With PBEsol, we obtain for SnZnHgS4 [I-4] ([110] axis strained uniaxially by -4.5%) a lattice constant c of 10.93 Å, a density of 5.251 g/cm³, a mean distance to the nearest neighbour of 2.365 Å, a shortest distance from Sn to its first shell of neighbours of 2.418 Å, a longest distance from Sn to its first shell of neighbours of 2.420 Å and a mean transverse strain of 1.119 %. Calculations on Fe15Cr8C6 [Fm-3m] with PBE yield a lattice constant a of 10.46 Å. Calculations on SnGe6Pb [P3m1] (+2.25% equibiaxial strain in (0001)) with AM05 (remark: doubtful) yield an energy relative to the unstrained cell of 8.652 meV/atom. With MACE-MPA-0 (machine-learned potential), we obtain for silver cobalt oxide [R-3m] (remark: doubtful: the cell is unstable against strain in DFT) an elastic constant C11 of 234.5 GPa, an elastic constant C12 of 81.49 GPa, an elastic constant C13 of 98.92 GPa, an elastic constant C33 of 223.6 GPa and an elastic constant C44 of -3.69 GPa. With optB88-vdW, we obtain for ordered Zr0.5Ti0.5N [P4/mmm] ([001] axis strained uniaxially by +1%) a lowest optical phonon at the zone centre (negative if imaginary) of 215.5 cm⁻¹. With GLLB-SC, we obtain for ordered GaP0.5As0.5 [Pm] (-1.2% equibiaxial strain in (010)) a calculated smallest direct gap of 1.910 eV. Experimentally, GaP0.5As0.5 (alloy, F-43m) has a smallest direct gap of 2.04 eV (polycrystal, 1e+17 carriers per cm³, 300 K, electroreflectance). With r2SCAN+rVV10, we obtain for Pt2PdTe3 [Cmc21] (remark: doubtful: it includes the strain energy of another functional's geometry) a formation energy of -0.26 eV per atom. With r2SCAN, we obtain for Fe3Mn3HfSiGe5 [P2] (-0.8% equibiaxial strain in (100)) a magnetic moment of 0.97 μB per atom. With PET-OMat-S (machine-learned potential), we obtain for CoAg3 [Pmm2] a shear modulus (Hill average) of 32.94 GPa, a Young's modulus (Hill average) of 89.10 GPa, a Poisson's ratio (Hill average) of 0.352, a longitudinal speed of sound in a polycrystal of 3.846 km/s, a transverse speed of sound in a polycrystal of 1.836 km/s and an elastic Debye temperature of 242.7 K. With r2SCAN, we obtain for Ge4SnSiN8 [R3m] (-1% equibiaxial strain in (0001)) a hole mass (harmonic mean over directions) of 0.711 m_e, an energy relative to the unstrained cell of 3.952 meV/atom and a mean in-plane stress, positive in tension of -6.346 GPa. Calculations on Zr3Si3N8 [R3] with PBEsol yield a formation energy of -1.24 eV per atom. With SevenNet-l3i5 (machine-learned potential), we obtain for InZr3N4 [Pm-3m] a bulk modulus of 240 GPa. With r2SCAN, we obtain for TiGeSiO6 [P2] (-3% equibiaxial strain in (001)) a volume of 16.2 Å³ per atom. With r2SCAN, we obtain for NbLaPb2O6 [Pmm2] a calculated band gap of 2.19 eV. With r2SCAN, we obtain for C15 Pt2Na [Fd-3m] a volume of 17.7 Å³ per atom. Experiment gives it a volume of 17.45 Å³/atom (diffraction). With PBE, we obtain for PtNiSi [P63/mmc] (at 2.5 GPa) a volume of 12.7 Å³ per atom. With HSE06@PBE, we obtain for CdBaAsF [P4/nmm] (constrained to the BaCdPF lattice) a calculated smallest direct gap of 1.721 eV. With r2SCAN, we obtain for NaAgSe [I4/mmm] a density of 3.715 g/cm³, a mean distance to the nearest neighbour of 2.595 Å, a lattice constant a of 11.47 Å, a lattice constant c of 5.699 Å and a mean distance from the Se site to its 2 nearest neighbours of 2.459 Å. With PBE, we obtain for Cd2Rb4CS2 [P4/mmm] a density of states within about 0.2 eV of the Fermi level of 0.675 states/eV per atom. With PBE, we obtain for Pd4GeSi [P-6m2] a formation energy of -0.44 eV per atom. With GW (G₀W₀@PBEsol), we obtain for orthorhombic CaCl2 [Pnnm] a calculated band gap of 8.43 eV. In the lab, it shows a band gap of 10.5 eV (single crystal, XPS and quantum yield). Calculations on Ga5AlAs6 [P3m1] (+1.2% biaxial strain in the (0001) plane) with PW91 yield a hole mass (harmonic mean over directions) of 0.082 m_e. Calculations on PbCd2Te3 [P3m1] with PBEsol (remark: without LO-TO splitting) yield a highest zone-center phonon of 148 cm⁻¹. Calculations on brookite (titanium dioxide) with GFN1-xTB (tight binding) (remark: doubtful) yield an electron effective mass of 2.80 electron masses. When TiO2 (anatase, I41/amd) is measured, the electron mass is 1 m_e (approximate). With SevenNet-0 (machine-learned potential), we obtain for Hf2SiGeO8 [P2/m] a bulk modulus of 227 GPa. With PBE, we obtain for L10 CuAu [P4/mmm] a lattice constant a of 2.876 Å, a lattice constant c of 3.628 Å, a density of 14.42 g/cm³, a mean distance to the nearest neighbour of 2.725 Å, a shortest distance from Au to its first shell of neighbours of 2.725 Å and a longest distance from Au to its first shell of neighbours of 2.876 Å. Experimentally, it has a = 2.8, c = 3.67 Å (diffraction). Experimentally, CuAu (tetra-auricupride, P4/mmm) has a density of 15.03 g/cm³. Calculations on Pd2CoFe [Cmmm] with EAM (force field) yield a lowest optical phonon at the zone centre (negative if imaginary) of 55.17 cm⁻¹. With PBEsol, we obtain for K2FeO3 [Cmcm] a magnetic moment of 0.00 μB per atom. Calculations on PbHgSSe [P3m1] with PBEsol yield a formation energy of -0.25 eV per atom. With PBEsol, we obtain for SnHfS2Se2 [Cm] (+0.8% equibiaxial strain in (001)) a lattice constant a of 12.91 Å, a lattice constant b of 7.539 Å, a lattice constant c of 7.315 Å, a density of 5.846 g/cm³, a mean distance to the nearest neighbour of 2.582 Å and a shortest distance from S to its first shell of neighbours of 2.486 Å. Calculations on monoclinic indium germanate ([001] axis strained uniaxially by -0.5%) with PET-OMat-S (machine-learned potential) yield an energy relative to the unstrained cell of 0.140 meV/atom and a uniaxial stress, positive in tension of -0.646 GPa. With r2SCAN, we obtain for Cr6SiAs [Pm-3] (remark: doubtful) a calculated band gap of 0.00 eV.